Crystal; Symmetry; Method; Result; expt.
sodium cerium yttrium selenide (Na3CeY2Se6); C2/m; r2SCAN+rVV10; "splitting between the top valence band and the next same-spin band 1.51 eV; splitting between the highest spin-up and highest spin-down valence states 1.48 eV"; -
S3Sc3Se; I4132; r2SCAN; formation energy from the elements -2.11 eV/atom; -
ScTa2Mn9 intermetallic; R-3m; r2SCAN; density of states at the Fermi energy 0.64 per eV per atom; -
pyrophanite (manganese titanate); R-3; r2SCAN+U; B0 176 GPa; bulk modulus 170 GPa
YScNiPt intermetallic; F-43m; r2SCAN; "occupation n_4d per Y atom 2.3; occupied Y 4d band centre relative to EF -2.81 eV; occupation n_3d per Sc atom 1.8; occupied Sc 3d band centre relative to EF -2.42 eV; occupation n_3d per Ni atom 8.9; occupied Ni 3d band centre relative to EF -1.72 eV"; -
FFeMoO4; C2/c; r2SCAN+U; calculated minimum direct band gap 2.94 eV; -
gold tin antimonide (Au6SnSb2); Fdd2; r2SCAN; "Au 5d partial density of states at the Fermi level per eV per Au atom 0.099; Sn 5s partial density of states at the Fermi level per eV per Sn atom 0.073; Sn 5p partial density of states at the Fermi level per eV per Sn atom 0.37; Sb 5s partial density of states at the Fermi level per eV per Sb atom 0.037; Sb 5p partial density of states at the Fermi level per eV per Sb atom 0.55"; -
CrPSe4; C2/m; HSE06; calculated VBM–CBM gap 1.27 eV; -
rubidium platinum phosphide (RbPtP); P-6m2; r2SCAN+rVV10; "D(EF) with spin-orbit interaction 0.53 per eV per atom; spin-orbit-corrected cohesive energy E_coh 3.87 eV/atom"; -
O2SbTl; C2/c; HSE06; "calculated minimum direct band gap 2.91 eV; calculated band gap including spin-orbit coupling 1.73 eV; calculated Eg^dir (with SOC) 2.86 eV"; -
hcp Pb; P63/mmc; r2SCAN; B0 44 GPa; bulk modulus 46.63 GPa (hcp, high-pressure phase, extrapolated to zero pressure, diamond anvil XRD)
Ti5ON4; Immm; r2SCAN; average volume per atom 9.5 Å³ per atom; -
BaSrPdCu; R3m; r2SCAN+rVV10; "optical dielectric constant (real part, 633 nm) -1.6; imaginary part of the dielectric constant at a wavelength of 633 nm 7.7"; -
rubidium potassium scandium iodide (Rb2KScI6); Fm-3m; r2SCAN+rVV10; effective mass of electrons 2.50 mₑ; -
Ta3MnFe2 intermetallic; Cmmm; r2SCAN; "modulus of the Ta atomic spin moment with SO coupling 0.17 Bohr magnetons; total spin moment (SOC included) 1.97 μB per formula unit"; -
MgPS4Tl; P21/m; r2SCAN; effective mass of electrons 0.53 mₑ; -